First-principles data

| crystal | space group | system | theory | remark | V/N [Å3/atom] | measured |
|---|---|---|---|---|---|---|
| Ge4 Ni1 Pt1 | P2$_1$2$_1$2 | superlattice with a 2 + 2 repeat | SevenNet-0 (machine-learned potential) | doubtful: it relaxed to a cell whose proportions differ from the given one's by over 8% | 17.4 | - |
| Nb6 S1 Te1 | Pm$\bar{3}$ | superlattice with a 1 + 1 repeat | AM05 | - | 17.0 | - |
| tungsten tetraboride | Immm | - | PET-OMat-S (machine-learned potential) | - | 8.6 | WB4 (P63/mmc): volume = 7.42 Å³/atom (diffraction) |
| Bi1 Cs1 Te2 | R3m | - | DFT (PBEsol) | - | 39.8 | - |
| Co1 Mo1 Ru1 | P6$_3$/mmc | - | LAK | - | 13.5 | - |
| Cu1 Ni1 O2 | P$\bar{4}$m2 | superlattice with a 2 + 2 repeat | HSE06 hybrid DFT | - | 10.2 | - |
| C1 N1 Zr2 | Pmmn | superlattice with a 2 + 2 repeat | PET-MAD-S 1.6 (machine-learned potential) | - | 12.6 | - |
| C2 Fe1 La1 | Cc | - | SevenNet-0 (machine-learned potential) | - | 13.8 | - |